Calculated properties

Ge$_5$Si$_7$ (P3m1) by GGA-PBE (remark: doubtful: the gap is so narrow that the bands may be inverted) → hole mass (harmonic mean over directions) 0.151 m_e
PdMnSb (I$\bar{4}$m2), on the lattice of CuMnSb by GGA-PBEsol → mean distance to the nearest neighbour 2.590 Å, mean distance from the Pd site to its 8 nearest neighbours 2.590 Å
RbLuPI (R3m), at 4 GPa by revPBE (remark: doubtful) → hole mass (harmonic mean over directions) 0.893 m_e
ordered Ge$_{0.25}$Si$_{0.75}$ (R3m), -2% biaxial strain in the (0001) plane by Tersoff (force field) (remark: without LO-TO splitting) → top optical phonon 542 cm-1; vs experiment: Ge0.25Si0.75 (diamond-type random alloy, Fd-3m): highest zone-centre phonon = 502 cm⁻¹ (film, 300 K, Raman scattering)
NaCl-type gallium nitride by GGA-PBE → transverse speed of sound in a polycrystal 4.432 km/s, elastic Debye temperature 684.4 K; vs experiment: GaN (P63mc): transverse speed of sound = 4.444 km/s (single crystal, average of measured single-crystal elastic constants), Debye temperature = 600 K (298 K)
GaAlO3 (Cm) by LDA → calculated smallest direct gap 2.911 eV; vs experiment: GaAlO3 (alloy, R-3c): band gap = 6.45 eV (film, XPS energy-loss onset)
Hf2Y (R-3m), on the lattice of Lu2Y by GGA-PBEsol → density of states within about 0.2 eV of the Fermi level 1.268 states/eV per atom, mean Fermi velocity 2.510 10⁵ m/s
InScAsCl (R3m) by LDA → hole mass (harmonic mean over directions) 1.160 m_e